Computed values

vdW-DF gives trigonal ZrHf$_5$O$_3$ in #157 a V/N of 16.1 Å^3/atom.
GGA-PBEsol predicts that orthorhombic NiTeSe in #31 has a V/N of 19.5 Å^3/atom.
r2SCAN-L gives Sc6O in P-31m (-4.5% uniaxial strain along [0001]) a V/N of 20.2 Å^3/atom.
SCAN+rVV10 predicts that tetragonal SnTi$_2$LaC in #123 has a V/N of 19.9 Å^3/atom.
PET-MAD-S 1.6 (machine-learned potential) predicts that orthorhombic Sc$_3$As$_2$S in #71 (5 GPa) has a V/N of 18.6 Å^3/atom.
AM05 predicts that tetragonal AlB$_2$P$_2$As in #119 has a V/N of 15.0 Å^3/atom.
r²SCAN gives tetragonal GaIn$_4$P$_5$ in #82 (uniaxially strained by -3% along [100]) a V/N of 24.3 Å^3/atom.
mBEEF predicts that hexagonal Zr$_2$S in #194 has a V/N of 20.3 Å^3/atom.
r²SCAN gives omega-Mo a V/N of 15.9 Å^3/atom. When Mo (Im-3m) is measured, the volume is 15.59 Å³/atom (diffraction).
LDA predicts that wolframite NbInO$_4$ has a V/N of 11.7 Å^3/atom. When it is measured, the volume is 11.96 Å³/atom (diffraction).
mBEEF gives orthorhombic MgCd$_2$S$_2$Te in #44 a V/N of 27.8 Å^3/atom.
GGA-PBEsol predicts that monoclinic Sc$_4$GeO$_8$ in #12 has a V/N of 11.8 Å^3/atom.
HISS gives monoclinic NiPt$_2$Fe in #12 (remark: doubtful: it relaxed to a cell whose proportions differ from the given one's by over 8%) a V/N of 14.1 Å^3/atom.
HISS+SOC gives tetragonal W$_2$LaSiGeC in #99 a V/N of 16.4 Å^3/atom.
LDA gives Ir3Si in I4/mcm a V/N of 13.4 Å^3/atom.
GFN1-xTB (tight binding) gives tetragonal Al$_2$InP$_2$As in #119 a V/N of 22.9 Å^3/atom.
LDA predicts that MgNbPt2 in P4/mmm has a V/N of 15.3 Å^3/atom.
r²SCAN gives tetragonal Ag$_2$MgSiS$_4$ in #111 a V/N of 21.6 Å^3/atom.
rev-vdW-DF2 gives NbMoS3Se in P3m1 (+1.5% uniaxial strain along [11-20]) a V/N of 19.6 Å^3/atom.
HSE predicts that tetragonal NiAu$_5$ in #123 has a V/N of 16.3 Å^3/atom.
r²SCAN gives tetragonal KCs$_4$F$_5$ in #79 a V/N of 25.5 Å^3/atom.
MACE-MPA-0 (machine-learned potential) gives inverse perovskite InTi$_3$N (uniaxially strained by +3% along [001]) a V/N of 15.1 Å^3/atom.
r2SCAN+D3(BJ) predicts that monoclinic ZnPS$_3$ in #12 has a V/N of 19.7 Å^3/atom.
GGA-PBEsol gives BaLaCuO4 in I4mm (+1% biaxial strain in the (001) plane) a V/N of 13.8 Å^3/atom.